Calculated properties

La₂O₂Te [I4/mmm, No. 139] by hybrid DFT (HSE06) => calculated smallest valence-to-conduction band gap at the same k-point 3.061 eV
(100) tetragonal ZrO₂ surface, 10.9 Å slab by DFT (PBE) => calculated smallest valence-to-conduction band gap at the same k-point 3.575 eV [experiment: ZrO2 (tetragonal, P42/nmc): smallest direct gap = 5.87 eV (film, nanostructure, 5 nm layers in Al2O3 nanolaminate, Al2O3 absorption subtracted, optical transmission and reflection)]
Li2GaAlO4 [C2/m], (010) surface, 5.7 Å film by DFT (PBEsol) => calculated smallest valence-to-conduction band gap at the same k-point 3.107 eV
α-PtO2 [P-3m1] by HSE06@PBE => calculated smallest valence-to-conduction band gap at the same k-point 3.438 eV
zinc-blende CdTe [F-43m], (110) surface, 9.3 Å film by LAK => calculated smallest valence-to-conduction band gap at the same k-point 1.817 eV [experiment: bulk CdTe (zincblende, F-43m): band gap = 1.56 eV (300 K)]
Sn4S5Se3 [Cm] by optB88-vdW => calculated smallest valence-to-conduction band gap at the same k-point 0.873 eV [experiment: SnS1.25Se0.75 (alloy, P-3m1): optical gap = 1.71 eV (300 K, piezoreflectance)]
(110) rock salt PbSe surface [Fm3̄m, No. 225], 4.4 Å slab by hybrid DFT (HSE06) => calculated smallest valence-to-conduction band gap at the same k-point 2.385 eV [experiment: bulk PbSe (rocksalt, Fm-3m): smallest direct gap = 0.29 eV (300 K)]
orthorhombic Sb₂Se₃ [Pnma, No. 62], ultrathin sheet, 1 ML by HSE06@PBE => calculated smallest valence-to-conduction band gap at the same k-point 1.290 eV [experiment: bulk Sb2Se3 (orthorhombic, Pnma): smallest direct gap = 1.17 eV (298 K)]